Simulation summary

Compound & Space group & System & Theory & Remark & Result & experiment \\
\hline
PtTa2Se6 & - & Mo substituting for Ta in a sheet, 1 in 6 & HSE & doubtful & work function 5.12 eV & - \\
TlMnVCl6 & P312 & (11-20) surface, 9.5 Å film & HSE & - & ionization potential (IP) 7.35 eV & - \\
SmTl$_3$ & Pm-3m & - & GGA-PBEsol & - & unit-cell edge length a 4.753 Å; density ρ 11.81 g cm⁻³; nearest-neighbor distance averaged over all atoms 3.361 Å; shortest nearest-neighbor distance 3.361 Å & a = 4.713 Å (diffraction) \\
Hf$_2$Ti$_2$VSe$_{10}$ & C2/m & - & rVV10 & - & B$_0$ 37 GPa & - \\